First-principles data

PET-OMAD-S (machine-learned potential) gives trigonal Ge6SiC in P3m1 (-0.75% isotropic strain within the (0001) plane) (remark: without LO-TO splitting) a highest-frequency Γ mode without LO–TO splitting of 616 cm⁻¹.

DFT-r2SCAN gives hexagonal Cu5Al in P-62m an electronic density of states near the Fermi level (within about 0.2 eV) of 0.277 states/eV per atom, a ħω_p (directional average) of 8.018 eV, a free-carrier plasma energy in the ab plane of 7.585 eV, a Drude plasma frequency for light polarized along c of 8.821 eV, a ρ × λ (directional average) of 8.200 10⁻¹⁶ Ω m² and a resistivity–mean free path product in the basal plane of 9.032 10⁻¹⁶ Ω m².

DFT (LDA) gives aluminum arsenide (AlAs) (biaxially strained by +1.5% in the (110) plane, cell otherwise fixed) a calculated minimum direct band gap of 1.649 eV. When unstrained AlAs (zincblende, F-43m) is measured, the smallest direct gap is 3.14 eV (300 K, transmission).

MACE-MPA-0+D3(BJ) (machine-learned potential) gives triclinic InSeH in P1 (remark: doubtful; without LO-TO splitting) a highest-frequency Γ mode without LO–TO splitting of 4207 cm⁻¹.

r2SCAN+D3(BJ)-ATM gives Zn2SiO4 in I-42d (at 3 GPa) a lowest zone-centre optic mode frequency (negative when imaginary) of 95.84 cm⁻¹, an orientationally averaged electronic relative permittivity εr,∞ of 3.212, a static refractive index n(0) averaged over directions of 1.792 and a birefringence n∥ − n⊥ relative to the optic axis of -0.021. In the lab, Zn2SiO4 (rhombohedral, R-3) at ambient pressure shows a size of the birefringence of 0.02. In the lab, Zn2SiO4 (willemite, R-3) at ambient pressure shows a refractive index of 1.7 (at 589 nm).

HISS gives rhombohedral ordered Ta0.6Nb0.4 in R-3m a volume of 18.0 Å³ per atom.

DFT-HSE06 predicts that SnGe4Pb in P3m1 has a calculated electronic band gap of 0.00 eV.

DFT-r2SCAN gives orthorhombic In7N3As3Sb in Imm2 (uniaxial [001] strain of -1.6%) an electronic density of states near the Fermi level (within about 0.4 eV) of 0.118 states/eV per atom, a ΔE vs. the undeformed cell of 0.814 meV atom⁻¹ and a uniaxial stress (tension positive) of -0.651 GPa.

DFT-r2SCAN predicts that cubic PtSi2 in Fm-3m has a volume of 16.0 Å³ per atom.

DFT (LDA) gives SrBi2ZrO6 in R-3 (remark: without LO-TO splitting) a highest-frequency Γ mode without LO–TO splitting of 661 cm⁻¹.

DFT-r2SCAN predicts that trigonal SrMoF6 in P312 (+0.8% isotropic strain within the (11-20) plane) has a largest atomic spin magnetic moment of 1.279 Bohr magnetons, a ΔE vs. the undeformed cell of 0.148 meV atom⁻¹ and an avg. in-plane stress (+ = tension) of 0.217 GPa.

DFT-HSE06 gives AgP2 in P21/c a calculated electronic band gap of 1.26 eV.

r2SCAN+D3(BJ)-ATM gives Mg2Ge3O8 in C2/m a harmonic mean of the directional hole effective masses of 2.681 mₑ.

BEEF-vdW gives BaAg2Ge2 in I4/mmm a volume of 24.2 Å³ per atom. Experimentally, it has a volume of 22.42 Å³/atom (diffraction).

DFT-PBEsol predicts that trigonal ordered GaP0.25Sb0.75 in P3m1 has a lowest zone-centre optic mode frequency (negative when imaginary) of 36.38 cm⁻¹.

r2SCAN+rVV10 gives rhombohedral BaSr2I6 in R-3m (remark: without LO-TO splitting) a highest-frequency Γ mode without LO–TO splitting of 147 cm⁻¹.